Simulation summary

| formula | symmetry | case | functional | calculated band gap [eV] | lab value |
|---|---|---|---|---|---|
| ScGe$_{2}$SbTe$_{5}$ | P3m1, no. 156 | - | rev-vdW-DF2 | 0.40 | - |
| ZnY$_{2}$Se$_{4}$ | I-42m, no. 121 | - | DFT-PBE | 1.47 | - |
| ordered Sn$_{0.25}$Ge$_{0.25}$Si$_{0.5}$O$_{2}$ | Immm, no. 71 | -2% strain applied along the [100] axis | PBE0@PBE | 5.42 | - |
| LaIrIn$_{5}$ | P4/mmm, no. 123 | +1.6% equibiaxial strain in (001), other strain components zero | LDA (VWN)+SOC | 0.00 | - |
| ordered CdS$_{0.25}$Se$_{0.25}$Te$_{0.5}$ | Pm, no. 6 | +0.5% strain applied along the [010] axis | DFT-HSE06 | 0.68 | - |
| ScGaN2 | Cm | -1.5% biaxial strain in the (001) plane | DFT (LDA) | 1.87 | - |
| SrZrZn$_{4}$Sb$_{4}$ | P2/m, no. 10 | - | PBEsol+SOC | 0.00 | - |
| TiSiC2 | P3m1 | - | GW (G₀W₀@PBE) | 1.69 | - |
| LiCuIn2Se4 | I-4 | -3.6% biaxial strain in the (001) plane | DFT-PBE | 0.33 | unstrained LiCuIn2Se4 (alloy, I-42d): band gap 1.5 eV |
| MgPbAs$_{2}$ | P3m1, no. 156 | - | DFT-HSE06 | 0.00 | - |
| Sn$_{2}$BiPCl$_{2}$ | - | isolated sheet | HSE06@PBE | 1.00 | - |
| TiHf$_{2}$VO$_{8}$ | Pmmm, no. 47 | constrained to the TiHf$_{2}$NbO$_{8}$ lattice | DFT-r2SCAN | 0.17 | - |
| YSc$_{2}$In$_{3}$N$_{6}$ | Cm, no. 8 | - | DFT-PBE | 1.43 | - |
| lanthanum trichloride | - | isolated sheet | DFT-HSE06 | 6.66 | - |
| Si$_{3}$C$_{5}$ | P-43m, no. 215 | -2.25% (001) biaxial strain | HSE06@PBE | 2.04 | - |
| zinc-blende SiGe | F-43m | - | DFT-HSE06 | 1.19 | Si0.5Ge0.5 (alloy, amorphous): optical gap 1.43 eV (film, hydrogenated a-Si,Ge:H, about 50 at.% Ge, magnetron sputtered, Tauc plot) |